Calculated properties

[DFT-r2SCAN] HfRu3C (Pm-3m): lattice parameter a = 4.059 angstrom, crystal density = 12.26 g/cm³, average distance from each atom to its closest neighbor = 2.198 angstrom, distance from hafnium to the closest atom in its first coordination shell = 2.870 angstrom, maximum first-shell bond length around hafnium = 2.870 angstrom
[DFT-HSE06] SrTiH4 (R-3m), at 8 GPa (remark: without LO-TO splitting): maximum zone-center phonon frequency (no LO-TO splitting) = 1680 cm-1
[r2SCAN+D3(BJ)] monoclinic S₄TaTe₄W₃ (Pm, no. 6): E_f = -0.6 eV atom⁻¹
[DFT-r2SCAN] trigonal Li₃AgLu₄S₈ (lithium silver lutetium sulfide) (P3̄m1, no. 164): volume = 20 Å^3/atom
[DFT-HSE06] rhombohedral HfTiNi₂Si₂ (hafnium titanium nickel silicide) (R3m, no. 160), biaxial ε∥ = -0.5%, (0001) plane: lattice parameter a = 3.956 angstrom, unit-cell parameter c = 19.60 angstrom, crystal density = 7.498 g/cm³, average distance from each atom to its closest neighbor = 2.385 angstrom, distance from titanium to the closest atom in its first coordination shell = 2.368 angstrom, maximum first-shell bond length around titanium = 2.415 angstrom
[LDA+U] double perovskite Ba₂CoMoO₆: net magnetic moment μ = 0.3 μB/atom
[DFT-HSE06] orthorhombic intermetallic Co₃Ni₅ (Pmm2, no. 25): average DOS within approximately ±0.2 eV of the Fermi level = 0.235 states/eV per atom, spin polarisation near the Fermi level = -6.04 %, max. atomic spin moment ms = 2.250 Bohr magnetons
[DFT-PBEsol] tetragonal intermetallic MgFeSn (P4/nmm, no. 129), parallel spins: max. atomic spin moment ms = 2.278 Bohr magnetons, average DOS within approximately ±0.4 eV of the Fermi level = 0.747 states/eV per atom, spin polarisation near the Fermi level = -35.36 %
[DFT-PBEsol] orthorhombic Al₂B₃In₃P₈ (P222, no. 16), biaxial ε∥ = -1%, (010) plane: volume = 18 Å^3/atom
[vdW-DF-cx] orthorhombic CaN₆ (calcium nitride) (Fddd, no. 70), (100) plane strained biaxially by -3.6%, remaining dimensions unchanged: computed bandgap = 3.4 eV
[r2SCAN-L] orthorhombic InGaSe₂ (indium gallium selenide) (Imma, no. 74): average DOS within approximately ±0.4 eV of the Fermi level = 0.347 states/eV per atom
[DFT (LDA)] B1 BaS: compression modulus = 51 GPa; vs measured: bulk modulus = 55.1 GPa (high-pressure X-ray diffraction)